First-principles data

Fe14CoNi in Cmmm, No. 65, (001) in-plane biaxial strain of +2% / DFT-PBEsol / net magnetization 2.2 Bohr magnetons per atom
1T'-molybdenum(IV) telluride, (001) in-plane biaxial strain of +4.5% / PBE+D3(BJ) / DOS near E_F (about ±0.4 eV) 0.434 states/eV per atom / E_strain 45.18 meV atom⁻¹ / mean in-plane normal stress in the tension-positive convention 6.402 GPa
BaSrZr2O6 in Cmmm / SevenNet-0+D3(BJ) (machine-learned potential) / volume per atom 15 Å³ per atom
TaIrCo2 in P4/mmm, No. 123 / DFT-r2SCAN / E_f -0.3 eV atom⁻¹
AlGaO3 in R3c, No. 161, +3.6% biaxial (0001) strain at constant perpendicular cell length / DFT (LDA) / lowest optical-branch frequency at the BZ center (negative for an imaginary mode) 176.3 cm^-1 / average high-frequency dielectric constant 3.918 / zero-frequency electronic refractive index (directional average) 1.980 / double refraction (n_e − n_o) -0.052
SnZnO2 in P4mm, No. 99 / r²SCAN+rVV10 / electron effective mass m* 0.52 mₑ
Zn3SSe2 in I-4m2, No. 119 / DFT-r2SCAN / lowest optical-branch frequency at the BZ center (negative for an imaginary mode) 67.89 cm^-1
BaCaZr2O6 in Fm-3m, No. 225 / DFT-PBEsol (remark: doubtful) / directional harmonic mean hole mass ⟨1/m_h*⟩⁻¹ 1.214 mₑ
Co2Al5 in P6_3/mmc, No. 194 / SCAN / DOS near E_F (about ±0.4 eV) 0.247 states/eV per atom
Sc2In3AlN6 in P2/m / DFT-PBE / calculated E_g^dir 0.964 eV
cubic perovskite AlBiO3 / DFT-PBE / E_f -2.0 eV atom⁻¹
rock-salt lanthanum monoxide in Fm-3m, No. 225 / DFT-PBE / volume per atom 17 Å³ per atom
Sr2HfSnO6 in C2/m, No. 12 / optB88-vdW / electron effective mass m* 0.47 mₑ
Cs3BrI2 in C2/m, No. 12 / DFT-PBEsol / volume per atom 43 Å³ per atom
Al2PAs in P3m1, No. 156, +2% biaxial (0001) strain at constant perpendicular cell length / DFT (LDA) / mean nearest-neighbour distance 2.404 Å / minimum distance from Al to its nearest neighbors 2.370 Å / longest Al bond length in the first coordination shell 2.453 Å
2H-CuAlO2 in P63/mmc, +2.4% biaxial strain in the (0001) plane / DFT-r2SCAN / static dielectric constant 9; vs lab value: unstrained CuAlO2 (R-3m): static permittivity = 5.5 (single crystal, along c, polarized infrared reflectance)